DFT results

At the GGA-PBE level, Al3P2As [P3m1, trigonal] shows a V/N of 22 A^3/atom.

At the GGA-PBEsol level, LiNb2O5 [Pnma, orthorhombic] shows a V/N of 13 A^3/atom.

According to SevenNet-l3i5 (machine-learned potential), Cu2InScO4 [P-3m1, trigonal] (on the lattice of Cu2InAlO4) has a minimum optical phonon frequency ω_min at the Γ point (imaginary modes negative) of 29.60 cm⁻¹.

At the rSCAN level, Ti2SiGe [P-6m2, hexagonal] (remark: doubtful) shows a density of electronic states g(E) within roughly 0.2 eV on either side of the Fermi level of 0.338 states/eV per atom.

According to MACE-MPA-0 (machine-learned potential), HfTiN2 [C2/m, monoclinic] has an E_form of -1.8 eV per atom.

According to GGA-PBEsol, CuAlTe2 [P3m1, trigonal] (-1% biaxial strain in the (0001) plane) has a strain component in the direction normal to (0001) of 0.599 %.

At the GGA-PBE level, LiScSTe [Pmm2, orthorhombic] (-3% biaxial strain in the (001) plane) shows a V/N of 22 A^3/atom.

According to GGA-PBEsol, AlLuO3 [P3m1, trigonal] (remark: doubtful) has a cell parameter along the c axis of 6.273 Å and a mean Al-site bond distance (CN = 7) of 2.329 Å.

At the GGA-PBEsol level, La2RuAlO6 [P4/mmm] (at 5 GPa) shows a relative volume variation of -2.231 %.

At the PET-OMat-S (machine-learned potential) level, Ru4C3Si [R3, rhombohedral] shows a minimum optical phonon frequency ω_min at the Γ point (imaginary modes negative) of 109.6 cm⁻¹.

At the rigid-ion Morse (force field) level, BaSrTi2O6 [P4/mmm, tetragonal] (+1% uniaxial strain along [110]) shows a V/N of 12 A^3/atom.

According to SevenNet-0 (machine-learned potential), Mn3Fe2Ni5 [P4/mmm] has an E_form of 0.0 eV per atom.

According to GGA-PBEsol, ZrPtGe [F-43m, cubic] has a c44 of 78.72 GPa.

According to GGA-PBE, rock-salt MgS has a V/N of 18 A^3/atom. In the lab, it shows a volume of 17.61 Å³/atom (diffraction).

At the revTPSS level, Sn2GeSiO8 [Pm, monoclinic] (-1.5% biaxial strain in the (001) plane) shows a directionally averaged hole effective mass (harmonic mean) of 1.733 m0.

At the HSE06@PBE level, Ga5AlP5As [Cm, monoclinic] (+0.5% biaxial strain in the (001) plane) shows a calculated minimum direct band gap of 1.649 eV.

According to HSE03, Mg2LuTaO6 [P4/mmm] has a calculated band gap of 1.6 eV.

According to PBE+D3(BJ), Pt2Se3Te [P-3m1, trigonal] (-1% biaxial strain in the (0001) plane) has a density of electronic states g(E) within roughly 0.4 eV on either side of the Fermi level of 0.330 states/eV per atom, an E_strain of 2.339 meV atom⁻¹ and an avg. in-plane stress (+ = tension) of -1.807 GPa.

At the rev-vdW-DF2 level, SnBi4Te7 [P-3m1, trigonal] (+3.6% biaxial strain in the (0001) plane) shows a V/N of 35 A^3/atom.

According to GGA-PBE, low-temperature Li3AsO4 (+1% biaxial strain in the (001) plane) has a directionally averaged hole effective mass (harmonic mean) of 2.946 m0, an E_strain of 0.737 meV atom⁻¹ and an avg. in-plane stress (+ = tension) of 1.365 GPa.

At the GFN1-xTB (tight binding) level, Ga3P2As [P3m1, trigonal] (+2.25% uniaxial strain along [0001], other dimensions held) shows a minimum optical phonon frequency ω_min at the Γ point (imaginary modes negative) of 55.42 cm⁻¹.

At the SevenNet-0 (machine-learned potential) level, Mn6AgZnN2 [P4/mmm] (+3% uniaxial strain along [110]) shows an E_strain of 2.819 meV atom⁻¹ and a uniaxial normal stress (compression negative) of 2.547 GPa.

According to r²SCAN+rVV10, Ga3PSb2 [I4/mmm] has a density of electronic states g(E) within roughly 0.2 eV on either side of the Fermi level of 0.450 states/eV per atom.

At the PET-MAD-S 1.6 (machine-learned potential) level, Ba2ZrTiO6 [P4/mmm] (+3% biaxial strain in the (100) plane, other dimensions held) shows an E_strain of 28.16 meV atom⁻¹ and an avg. in-plane stress (+ = tension) of 10.20 GPa.

At the DFT-LDA level, MnFePdNi [Pmmm, orthorhombic] shows a magnetic moment per atom of 1.8 μ_B/atom.

At the GGA-PBE level, GeSiCSn [Pmm2, orthorhombic] shows an E_form of 0.4 eV per atom.

According to GGA-PBEsol, Ti2AlAs3 [P-6m2] has a V/N of 17 A^3/atom.

At the PBE0 level, MgCdZn2S4 [Pm, monoclinic] (on the lattice of MgCdZn2Se4) shows a calculated band gap of 3.1 eV.

At the WC level, WZrSeTe3 [P3m1, trigonal] (-2.25% uniaxial strain along [1-100], other dimensions held) shows a density of electronic states g(E) within roughly 0.2 eV on either side of the Fermi level of 0.387 states/eV per atom.

At the PET-MAD-S 1.6 (machine-learned potential) level, HfTa2N3 [P-3m1, trigonal] shows an E_form of -1.3 eV per atom.

According to vdW-DF, NaMnO2 [P-1, triclinic] (-0.5% uniaxial strain along [001]) has a magnetic moment per atom of 0.0 μ_B/atom.

According to PBE+D3(BJ), Al2TeSe [R3m, rhombohedral] has a V/N of 27 A^3/atom.